{"compound": "monoclinic Ba2GdBiO6", "space_group": "P21/c", "method": "GGA-PBE", "largest atomic magnetic moment [Bohr magnetons]": 6.76, "Js [T]": 0.00, "energy of the lowest non-ferromagnetic order relative to the ferromagnetic state [meV per magnetic atom]": -1}
{"compound": "Sr2Co2O5", "space_group": "Pnma", "method": "r2SCAN+U", "largest atomic magnetic moment [Bohr magnetons]": 2.83, "Js [T]": 0.00, "energy of the lowest non-ferromagnetic order relative to the ferromagnetic state [meV per magnetic atom]": -170, "experimental value": "SrCoO2.5 (Ima2): ordered moment = 3.12 μB (for Co, give or take 0.13, the larger of two, on the octahedral site, at 10 K, by neutron diffraction, on a powder)"}
{"compound": "orthorhombic Nb3O6N", "space_group": "Imm2", "method": "r2SCAN meta-GGA", "net spin moment [μB per atom]": 0.0}
{"compound": "monoclinic B2H6", "space_group": "C2/m", "method": "optB86b-vdW", "mass per unit volume [g/cc]": 0.63, "energy relative to competing phases [meV per atom]": 11, "experimental value": "B2H6 (phase not stated): density = 0.578 g/cm³ (90 K)"}
{"compound": "Cs3SnF5", "space_group": "Cmc21", "method": "r2SCAN+rVV10", "net spin moment [μB per atom]": 0.0}
{"compound": "trigonal Mn2UO6", "space_group": "P312", "method": "r2SCAN+U", "largest atomic magnetic moment [Bohr magnetons]": 4.28, "Js [T]": 0.22, "energy of the lowest non-ferromagnetic order relative to the ferromagnetic state [meV per magnetic atom]": -11}
{"compound": "trigonal AlSiCN", "space_group": "P3m1", "method": "r2SCANh", "theoretical band gap Eg [eV]": 1.5}
{"compound": "K3YF6", "space_group": "P21/c", "method": "GGA-PBE", "mass per unit volume [g/cc]": 2.72, "energy relative to competing phases [meV per atom]": -5, "cohesion energy [eV/atom]": 4.71}
{"compound": "monoclinic GaTe", "space_group": "C2/m", "method": "r2SCAN+D4", "net spin moment [μB per atom]": 0.0}
{"compound": "Ba2InBSe5", "space_group": "Pmc21", "method": "r2SCAN meta-GGA", "theoretical band gap Eg [eV]": 1.8}
{"compound": "tetragonal AcSnSbP", "space_group": "P4/nmm", "method": "the learned potential PET-MAD, at its own relaxed structure and not DFT's", "equilibrium volume predicted by a machine-learned interatomic potential [A^3/atom]": 32.29, "formation energy from a machine learning potential at its own optimized geometries [eV/atom]": -0.732, "MLIP energy above competing phases (MLIP-relaxed structures) [meV per atom]": 129}
{"compound": "orthorhombic NaMn2O4", "space_group": "Cmcm", "method": "r2SCAN+U", "largest atomic magnetic moment [Bohr magnetons]": 2.99, "Js [T]": 0.00, "absolute spin polarisation at the Fermi level [%]": 0.0, "energy of the lowest non-ferromagnetic order relative to the ferromagnetic state [meV per magnetic atom]": -10}